TaHfC₂ (R3m, no. 160); HSE12; calculated Eg: 0.00 eV
Mg₂CdO₃ (P-3m1, no. 164); DFT-LDA; calculated Eg: 2.21 eV
LaYO₃ (P-3m1, no. 164), uniaxially strained by +1% along [0001]; DFT-LDA; calculated Eg: 3.89 eV
La₂PdZnAs₂O₂ (P-4m2, no. 115), uniaxially strained by -0.8% along [100]; r2SCAN meta-GGA; calculated Eg: 0.00 eV
CsSnCl3 (I4/mcm); HSE06 hybrid DFT; calculated Eg: 1.62 eV [observed: CsSnCl3 (cubic perovskite, Pm-3m): band gap 2.83 eV (powder, 300 K, UV-visible diffuse reflectance)]
In2Al3N5 (R-3m); LAK; calculated Eg: 3.23 eV
Be₃HgS₂Se₂ (Fmm2, no. 42); HSE06 hybrid DFT; calculated Eg: 2.87 eV
WTaGe₂Si₂ (Cm, no. 8); BEEF-vdW; calculated Eg: 0.00 eV